Calculated properties

Calculations on Ba2Mg2Al5Ga (#21) with MACE-MPA-0 (machine-learned potential) yield an average volume per atom of 25 Å³/atom. With PET-MAD-S 1.6 (machine-learned potential), we obtain for Zn2SeS (P-4m2) an average volume per atom of 21 Å³/atom. With SevenNet-0 (machine-learned potential), we obtain for NbNi2Ga (#123) an average volume per atom of 13 Å³/atom. Calculations on Li2Si (#166) with optB88-vdW yield an average volume per atom of 17 Å³/atom. With PET-OMat-S (machine-learned potential), we obtain for Ba2Mg2Al (#12) an average volume per atom of 36 Å³/atom. With rev-vdW-DF2, we obtain for In2Al (I4/mcm) an average volume per atom of 24 Å³/atom. With r2SCAN meta-GGA, we obtain for Pd2AgZn (#2) an average volume per atom of 15 Å³/atom. Calculations on IrPt2 (P-3m1) with PET-OMAD-S (machine-learned potential) yield an average volume per atom of 15 Å³/atom. With r2SCAN meta-GGA, we obtain for SrYAu2Zn2 (#164) an average volume per atom of 23 Å³/atom. With r2SCAN meta-GGA, we obtain for PtAu5 (C2/m) an average volume per atom of 17 Å³/atom. Calculations on PbO (#225) with HSE06 hybrid DFT yield an average volume per atom of 18 Å³/atom. In the lab, PbO (P4/nmm) shows a volume of 19.67 Å³/atom (182 K, diffraction). Calculations on TiTaCo2Si2 (#38) ((010) plane strained biaxially by -1.2%) with GGA-PBEsol yield an average volume per atom of 13 Å³/atom. Calculations on CaMnCr4Se8 (F-43m) (-0.5% uniaxial strain along [111]) with HISS yield an average volume per atom of 23 Å³/atom. With r2SCAN meta-GGA, we obtain for BaAg2SnS2Se2 (#5) ((001) plane strained biaxially by +1%) an average volume per atom of 27 Å³/atom. With GFN1-xTB (tight binding), we obtain for Al4PAs2Sb (#160) (+2% uniaxial deformation along [0001]) an average volume per atom of 23 Å³/atom. With r2SCAN meta-GGA, we obtain for MgNb2Ni3 (#123) ((001) plane strained biaxially by +0.8%) an average volume per atom of 14 Å³/atom.